DFT results

When rhombohedral strontium silver lead chloride (SrAg2PbCl6) (space group R-3) (under uniaxial strain of -1.5% in the [1-100] direction) is calculated with hybrid DFT (HSE06), the average volume per atom is 30.0 Å3/atom.
When tetragonal potassium silver selenide (KAgSe) (space group P4/nmm) is calculated with hybrid DFT (HSE06) (remark: without LO-TO splitting), the highest optical phonon frequency at Γ is 140 cm^-1.
We ran r2SCAN+D3(BJ) on monoclinic Hf2ZrTe3S2Se (space group Cm) and found that its average volume per atom is 27.9 Å3/atom.
We ran HSE12s on tetragonal LaNiRuSn2 intermetallic (space group I-4m2) and found that its bulk modulus K is 106 GPa.
When monoclinic Pb2SSeTe2 (space group C2) is calculated with DFT-PBEsol (remark: doubtful), the length of lattice vector a is 12.81 Å.
We ran DFT (LDA) on ScIr2Ga (space group Fm-3m) (+2% biaxial strain in the (110) plane) (remark: without LO-TO splitting) and found that its highest optical phonon frequency at Γ is 293 cm^-1.
When FrYSe2 (space group R-3m) (+1.6% uniaxial strain along [11-20]) is calculated with DFT (r2SCAN), the lowest q = 0 optical phonon frequency ν_opt (minus sign if imaginary) is 46.88 cm^-1.
When rhombohedral SrMg2TeO6 (space group R-3) is calculated with DFT (r2SCAN) (remark: doubtful), the m_h* (harmonic average over directions) is 2.580 m_e.
We ran hybrid DFT (HSE06) on orthorhombic rubidium platinum phosphide (Rb2PtP2) (space group Cmcm) (remark: doubtful: it includes the strain energy of another functional's geometry) and found that its heat of formation is -0.62 eV per atom.
We ran DFT-PBEsol on tetragonal platinum palladium silicide (Pt4Pd3Si) (space group I4/mmm) and found that its C33 is 306.4 GPa, its C44 is 88.40 GPa, its Poisson's ratio (Hill) is 0.392, its polycrystalline P-wave velocity is 4.461 km/s, its speed of sound (shear waves, polycrystal) is 1.884 km/s and its Debye temperature from elastic constants is 260.3 K.
We ran PBEsol+DMFT on tetragonal LaTi2Ir3 intermetallic (space group P4/mmm) and found that its largest long-lived d-shell local moment in the paramagnetic state is 0.052 μ_B, its max. instantaneous d moment is 1.539 μ_B and its quasiparticle mass enhancement 1/Z is 1.037.
We ran DFT-PBEsol on cubic Ca3PCl3 and found that its average volume per atom is 25.4 Å3/atom. As measured, Ca3PCl3 (Pm-3m) has a volume of 26.22 Å³/atom (diffraction).